Simulation summary

CS₁₄ in #166, -1.5% (0001) biaxial strain by r2SCAN+D3(BJ) → average volume per atom 25 Å3/atom; vs measured: unstrained CS14 (R-3m): volume 25.30 Å³/atom (diffraction)